First-principles data

TiRu3Al2 (P-3m1, No. 164); DFT (r2SCAN); density of states within about 0.2 eV of the Fermi level 0.555 states/eV per atom; Drude plasma energy (mean over directions) 4.634 eV; Drude plasma energy (in the basal plane) 4.827 eV; Drude plasma energy (along c) 4.221 eV; resistivity times mean free path, ρλ (mean over directions) 10.94 10⁻¹⁶ Ω m²; resistivity times mean free path, ρλ (in the basal plane) 10.40 10⁻¹⁶ Ω m²
full-Heusler ScNi2Sn; WC; density of states within about 0.2 eV of the Fermi level 0.636 states/eV per atom; mean Fermi velocity 3.768 10⁵ m/s
platinum (Pt), [110], [001] shear strain component = +2.4%; DFT (r2SCAN); density of states within about 0.2 eV of the Fermi level 1.714 states/eV per atom; mean Fermi velocity 4.317 10⁵ m/s; Drude plasma energy (mean over directions) 8.829 eV; resistivity times mean free path, ρλ (mean over directions) 3.741 10⁻¹⁶ Ω m²; energy relative to the unstrained cell 1.528 meV/atom; shear stress 1.544 GPa [experiment: unstrained Pt (Fm-3m): plasma energy = 6.6 eV (300 K, infrared Drude fit)]
TiWRuCu (P4mm, No. 99); DFT-PBE; density of states within about 0.2 eV of the Fermi level 0.466 states/eV per atom; mean Fermi velocity 3.712 10⁵ m/s
ScCuSn (F-43m); DFT (LDA); density of states within about 0.2 eV of the Fermi level 0.180 states/eV per atom; mean Fermi velocity 4.008 10⁵ m/s
TiMo (Pm-3m, No. 221), fixed TiRu cell; DFT (r2SCAN); density of states within about 0.2 eV of the Fermi level 1.496 states/eV per atom; mean Fermi velocity 4.695 10⁵ m/s; Drude plasma energy (mean over directions) 9.277 eV; resistivity times mean free path, ρλ (mean over directions) 3.522 10⁻¹⁶ Ω m²
AlAg (P4/nmm, No. 129); DFT (r2SCAN); density of states within about 0.2 eV of the Fermi level 0.364 states/eV per atom; mean Fermi velocity 9.036 10⁵ m/s
9R lithium, [11-20], [0001] shear strain component = +1.12%; DFT-PBEsol; density of states within about 0.2 eV of the Fermi level 0.496 states/eV per atom; mean Fermi velocity 7.710 10⁵ m/s; Drude plasma energy (mean over directions) 6.531 eV; resistivity times mean free path, ρλ (mean over directions) 9.543 10⁻¹⁶ Ω m²; energy relative to the unstrained cell 0.046 meV/atom; shear stress 0.060 GPa [experiment: unstrained Li (Im-3m): plasma energy = 6.4 eV (Drude fit to optical data)]